Calculated properties

We ran PET-MAD-S 1.6 (machine-learned potential) on rhombohedral ordered Sn0.75Si0.25 (space group R3m, rhombohedral) and found that its ΔH_f is 0.1 eV per atom.
We ran PBEsol on monoclinic ordered Ge0.5Si0.5O2 (space group C2, monoclinic) (+1.6% biaxial strain in the (001) plane) and found that its average electron effective mass is 0.58 m₀.
We ran MACE-MPA-0 (machine-learned potential) on orthorhombic SnHf2SiO8 (space group Imm2, orthorhombic) and found that its lowest ω_opt(Γ) (< 0 if imaginary) is 78.95 1/cm.
We ran PBE on TaTiCo6Al4 (space group Pmm2) (-1.5% biaxial strain in the (001) plane) and found that its electronic density of states near the Fermi level (within about 0.4 eV) is 0.539 states/eV per atom, its spin polarization P close to the Fermi level is 25.57 %, its largest on-site spin moment is 0.606 μ_B, its strain energy per atom is 4.986 meV/atom and its average in-plane stress (tensile positive) is -4.064 GPa.
When trigonal In3NiPd (space group P3m1, trigonal) (-1.5% uniaxial strain along [0001]) is calculated with PBEsol (remark: doubtful), the strain energy per atom is 2.513 meV/atom.
We ran r2SCAN on vacancy-ordered double perovskite SnCs2Cl6 (space group Fm-3m, cubic) (+1.2% biaxial strain in the (001) plane) and found that its V/N is 32 Å³ per atom. Measurements on unstrained SnCs2Cl6 (Fm-3m) find a volume of 30.78 Å³/atom (diffraction).
We ran PET-OMat-S (machine-learned potential) on Sc3Al2N5 (space group Immm) and found that its shear modulus (VRH average) is 145.9 GPa and its Hill-averaged Young's modulus is 355.2 GPa.
We ran rVV10 on orthorhombic AlBN2 (space group Pmma, orthorhombic) and found that its ΔH_f is -0.9 eV per atom.
When Hf2TiVN4 (space group P4mm) is calculated with PET-OMat-S (machine-learned potential), the V/N is 11 Å³ per atom.
We ran LDA on rhombohedral CoFe3Li4S8 (space group R-3m, rhombohedral) and found that its electronic density of states near the Fermi level (within about 0.4 eV) is 0.594 states/eV per atom, its spin polarization P close to the Fermi level is -69.26 % and its largest on-site spin moment is 0.938 μ_B.
We ran LDA on orthorhombic SnIn3 (space group Cmmm, orthorhombic) (+1.5% biaxial strain in the (010) plane) (remark: without LO-TO splitting) and found that its highest-frequency Γ mode without LO–TO splitting is 115 1/cm.
When Ruddlesden-Popper Ba2PbO4 (space group I4/mmm) (+1.8% shear strain between [001] and [110]) is calculated with PBE, the mean nearest-neighbor separation is 2.290 Å.